r2SCAN gives Ba3Au [P63/mcm] a V/N of 55 A^3/atom.
r2SCAN gives BiCuS2 [P-3m1] a V/N of 22 A^3/atom. When BiCuS2 (Pnma) is measured, the volume is 21.81 Å³/atom (diffraction).
r2SCAN predicts that KNaF2 [Fd-3m] has a V/N of 15 A^3/atom.
r2SCAN gives K2NaSbS3 [Cc] a V/N of 28 A^3/atom.
HSE06 gives TlNbWO6 [Ima2] a V/N of 16 A^3/atom.
r2SCAN predicts that ScFe2P2 [I4/mmm] has a V/N of 13 A^3/atom.
PBE predicts that Sc5ZrSi4 [P4/m] has a V/N of 19 A^3/atom.
r2SCAN gives Ca3Ni4Si11 [Amm2] a V/N of 16 A^3/atom.
PBE gives K2PdAs2 [Cmcm] a V/N of 29 A^3/atom.
HSE06 predicts that Na2PbP4O12 [P4/nbm] has a V/N of 13 A^3/atom.
r2SCAN+rVV10 gives Cs2CuIr(CN)6 [Fm-3m] a V/N of 19 A^3/atom.
PBE predicts that NiP [Pbca] has a V/N of 13 A^3/atom. When it is measured, the volume is 12.72 Å³/atom (diffraction).
r2SCAN predicts that LiMn2SbO6 [R3] has a V/N of 11 A^3/atom.
PBE predicts that Ca2Rh5B4 [Fmmm] has a V/N of 14 A^3/atom. Experimentally, Ca2Rh5B4 (Fmmm) has a volume of 13.54 Å³/atom (diffraction).
PBE predicts that Ti3B2S2 [P-6m2] has a V/N of 12 A^3/atom.
r2SCAN+U predicts that gillespite-type SrCrSi4O10 has a V/N of 14 A^3/atom. As measured, it has a volume of 13.50 Å³/atom (diffraction).
r2SCAN predicts that Zr2Al [P-62m] has a V/N of 21 A^3/atom.
r2SCAN predicts that Ni3Zn [I4/mmm] has a V/N of 11 A^3/atom.
r2SCAN gives Na3BiCdO5 [P-1] a V/N of 13 A^3/atom.
r2SCAN+rVV10 gives PbN2S2 [P212121] a V/N of 20 A^3/atom.
r2SCAN predicts that MnTi3N4 [Pm-3m] has a V/N of 9 A^3/atom.
r2SCAN+rVV10 predicts that KAs2Te [C2/m] has a V/N of 32 A^3/atom.
r2SCAN+rVV10 gives FeTiO4 [Cmmm] a V/N of 10 A^3/atom.
r2SCAN gives Lu2HfRe5Al [R-3m] a V/N of 18 A^3/atom.